LiScIr₄O₈ (space group F4̄3m); LDA; calculated E_g^dir 1.194 eV
In₄TeSe₂S (space group P3m1); PBE0@PBE; calculated E_g^dir 1.574 eV
InGa3Te4 (space group P3m1); HSE06@PBE; calculated E_g^dir 1.023 eV
ThCN (space group C2/m), +2% biaxial strain in (100), no Poisson relaxation; r2SCAN+SOC; calculated E_g^dir 2.379 eV
cubic LaAlO3 (space group Pm-3m), -3% biaxial strain in the (110) plane; HSE06@PBE; calculated E_g^dir 4.907 eV; vs measured: unstrained LaAlO3 (perovskite, R-3c): band gap 5.6 eV
Ga₅AlP₆ (space group Pm); HSE06@PBE; calculated E_g^dir 2.342 eV
ilmenite-type LiTaO₃; r2SCAN+rVV10; calculated E_g^dir 4.955 eV; vs measured: LiTaO3 (R3c): smallest direct gap 4.9 eV (298 K)
ZnV₂O₆ (space group C2); PBE0 (remark: doubtful: this method may have relaxed the cell to another structure than the given one); calculated E_g^dir 4.900 eV; vs measured: ZnV2O6 (C2/m): smallest direct gap 2.6 eV (powder, diffuse reflectance)
2H delafossite CuGaO₂; PBE; calculated E_g^dir 1.448 eV; vs measured: CuGaO2 (Pna21): optical gap 1.47 eV (at an unstated temperature, by diffuse reflectance, on a powder)
Y₂Sc₃GaN₆ (space group Cm); PBE; calculated E_g^dir 0.847 eV
CdZn3S4 (space group P3m1), +1.6% uniaxial strain along [0001]; PBEsol0; calculated E_g^dir 3.078 eV; vs measured: Cd0.25Zn0.75S (alloy, P63mc): band gap 3.2 eV (film, optical absorption)
Sr₂H₃I (space group P3̄m1), uniaxially strained by +2% along [11̄00]; GW (G0W0 from PBE); calculated E_g^dir 4.200 eV
Sc₅InN₆ (space group P3̄m1); HSE06; calculated E_g^dir 2.365 eV
Cd2SnGeO6 (space group R3), +1% biaxial strain in the (0001) plane; HSE06@PBE; calculated E_g^dir 1.972 eV
MgScS₂I (space group I4̄m2); HSE06; calculated E_g^dir 3.296 eV
zinc-blende BP (space group F4̄3m), +0.8% (001) biaxial strain; PBE0@PBE; calculated E_g^dir 4.813 eV; vs measured: BP (F-43m): smallest direct gap 4.25 eV (film, photo- and electroreflectance)